* orthorhombic BiNbO4 [Cmc2_1]: DFT (LDA) atomic volume 13.2 Å³ per atom; vs expt.: BiNbO4 (P-1): volume = 13.55 Å³/atom (diffraction)